First-principles data

| Crystal | Symmetry | System | lab value | Method | Result |
|---|---|---|---|---|---|
| PbAgNi2 | #139 | - | - | r2SCAN | crystallographic density D_x 11.83 g/cc; mean distance to the closest neighbouring atom 2.701 Å; unit-cell parameter a 4.419 Å; length of lattice vector c 6.215 Å; mean nearest-neighbour (NN) distance of silver for a coordination number of 12 2.840 Å |
| ScInN2 | Pmn21 | 2 + 2 superlattice | - | r2SCAN | crystallographic density D_x 5.174 g/cc; mean distance to the closest neighbouring atom 2.117 Å; unit-cell parameter a 3.508 Å; cell length b 6.952 Å; length of lattice vector c 4.943 Å; mean nearest-neighbour (NN) distance of indium for a coordination number of 4 2.172 Å |
| CuScSi | #194 | - | CuScSi (TiNiSi type, Pnma): density 4.81 g/cm³ (X-ray density, X-ray diffraction) | r2SCAN | crystallographic density D_x 4.741 g/cc; mean distance to the closest neighbouring atom 2.515 Å; unit-cell parameter a 4.039 Å; length of lattice vector c 6.772 Å; mean nearest-neighbour (NN) distance of scandium for a coordination number of 12 2.882 Å |
| InYN | #156 | 2 + 2 superlattice | - | r2SCAN | crystallographic density D_x 6.565 g/cc; mean distance to the closest neighbouring atom 2.395 Å; unit-cell parameter a 3.449 Å; length of lattice vector c 10.69 Å; mean nearest-neighbour (NN) distance of indium for a coordination number of 3 2.406 Å; mean nearest-neighbour (NN) distance of yttrium for a coordination number of 3 2.391 Å |
| TaMoRh2 | P4/mmm | 2 + 2 superlattice | - | r2SCAN | crystallographic density D_x 13.27 g/cc; mean distance to the closest neighbouring atom 2.750 Å; unit-cell parameter a 2.790 Å; length of lattice vector c 15.51 Å; mean nearest-neighbour (NN) distance of tantalum for a coordination number of 12 2.791 Å; mean nearest-neighbour (NN) distance of molybdenum for a coordination number of 12 2.757 Å |
| Ir3SiGe | #13 | 2 + 2 superlattice | - | r2SCAN | crystallographic density D_x 15.21 g/cc; mean distance to the closest neighbouring atom 2.417 Å; unit-cell parameter a 5.235 Å; cell length b 8.086 Å; length of lattice vector c 6.985 Å; angle between the a and c axes of the conventional cell 90.10 ° |
| SiGeO4 | I-4 | 1 + 1 superlattice | - | HSE06 | crystallographic density D_x 2.881 g/cc; unit-cell parameter a 5.042 Å; length of lattice vector c 7.471 Å; mean nearest-neighbour (NN) distance of silicon for a coordination number of 4 1.618 Å |
| Pt2CrV | #123 | 1 + 1 superlattice | - | PBEsol | crystallographic density D_x 15.16 g/cc; mean distance to the closest neighbouring atom 2.646 Å; unit-cell parameter a 2.646 Å; length of lattice vector c 7.713 Å; mean nearest-neighbour (NN) distance of vanadium for a coordination number of 12 2.690 Å; mean nearest-neighbour (NN) distance of chromium for a coordination number of 12 2.657 Å |
| CsLaS2 | R-3m | - | a = 4.306, c = 24.08 Å (α-NaFeO2 type, X-ray diffraction) | PBEsol | crystallographic density D_x 4.424 g/cc; mean distance to the closest neighbouring atom 3.041 Å; unit-cell parameter a 4.285 Å; length of lattice vector c 23.79 Å; mean nearest-neighbour (NN) distance of lanthanum for a coordination number of 6 2.890 Å |
| CrB-type YGe | #63 | - | a = 4.262, b = 10.694, c = 3.941 Å (powder, diffraction, on the paper's own axes) | r2SCAN | crystallographic density D_x 5.899 g/cc; mean distance to the closest neighbouring atom 2.830 Å; unit-cell parameter a 4.280 Å; cell length b 10.73 Å; length of lattice vector c 3.960 Å; mean nearest-neighbour (NN) distance of germanium for a coordination number of 9 2.962 Å |
| Mg2Mo2TiZrC2 | #156 | 2 + 2 superlattice | - | r2SCAN | crystallographic density D_x 5.351 g/cc; mean distance to the closest neighbouring atom 2.354 Å; unit-cell parameter a 3.116 Å; length of lattice vector c 29.79 Å; mean nearest-neighbour (NN) distance of titanium for a coordination number of 3 2.103 Å; mean nearest-neighbour (NN) distance of zirconium for a coordination number of 3 2.250 Å |
| NbTaLu2O8 | #5 | 1 + 1 superlattice | - | HSE06 | crystallographic density D_x 8.757 g/cc; mean distance to the closest neighbouring atom 1.945 Å; unit-cell parameter a 6.939 Å; cell length b 10.86 Å; length of lattice vector c 5.028 Å; angle between the a and c axes of the conventional cell 131.2 ° |
| YLaAs2Te2 | #11 | 2 + 2 superlattice | - | r2SCAN | crystallographic density D_x 6.373 g/cc; mean distance to the closest neighbouring atom 2.917 Å; unit-cell parameter a 8.527 Å; cell length b 4.125 Å; length of lattice vector c 18.75 Å; angle between the a and c axes of the conventional cell 90.04 ° |
| GeO2 | #141 | - | GeO2 (tetragonal, P42/mnm): density 6.239 g/cm³ (298 K) | PBEsol | crystallographic density D_x 5.508 g/cc; mean distance to the closest neighbouring atom 1.878 Å; unit-cell parameter a 3.722 Å; length of lattice vector c 9.106 Å; mean nearest-neighbour (NN) distance of germanium for a coordination number of 6 1.895 Å |
| Ba3PtPd4Au4 | C2/m | 1 + 1 superlattice | - | r2SCAN | crystallographic density D_x 11.69 g/cc; mean distance to the closest neighbouring atom 2.904 Å; unit-cell parameter a 9.817 Å; cell length b 5.753 Å; length of lattice vector c 9.705 Å; angle between the a and c axes of the conventional cell 109.2 ° |
| WCrB8 | #10 | 1 + 1 superlattice | - | r2SCAN | crystallographic density D_x 6.681 g/cc; mean distance to the closest neighbouring atom 1.842 Å; unit-cell parameter a 4.877 Å; cell length b 2.921 Å; length of lattice vector c 5.624 Å; angle between the a and c axes of the conventional cell 90.00 ° |